DFT results

1. EuAuAg [C2/m]: DFT (r2SCAN) calculated energy gap 0.00 eV
2. VMoTaO6 [P42nm]: SCAN+rVV10 (remark: not the ground state; doubtful) near-Fermi-level density of states (DOS, window half-width ≈ 0.4 eV) 0.389 states/eV per atom
3. Ca2 Cd1 Se4 Zn1 [#25]: hybrid DFT (HSE06) calculated energy gap 2.52 eV
4. wurtzite-stannite Cu2CdSiSe4: evGW0@PBEsol threshold energy for strong absorption (10 per micrometer) 2.695 eV, reflectance at 589 nm 25.37 %, index of refraction at 589 nm 3.015, optical extinction coefficient at a wavelength of 589 nm 0.195, index of refraction at 193 nm 2.247, optical extinction coefficient at a wavelength of 193 nm 1.693
5. Ac2O3 (actinium oxide) [#164], -3% biaxial strain in the (0001) plane, other dimensions held: hybrid DFT (HSE06) (remark: doubtful) CBM effective mass 0.84 m0
6. S1 Se1 Sn1 [#31]: DFT (LDA) calculated energy gap 0.63 eV; vs experiment: S1 Se1 Sn1 (alloy, P-3m1): band gap 1.59 eV (nanostructure, diffuse reflectance)
7. Al3 Hf3 Pd2 [#189]: hybrid DFT (HSE06) volume 18.3 Å3/atom
8. Ag10 S1 Se1 Te4 [#5], at 1.5 GPa: SOGGA11 near-Fermi-level density of states (DOS, window half-width ≈ 0.4 eV) 0.373 states/eV per atom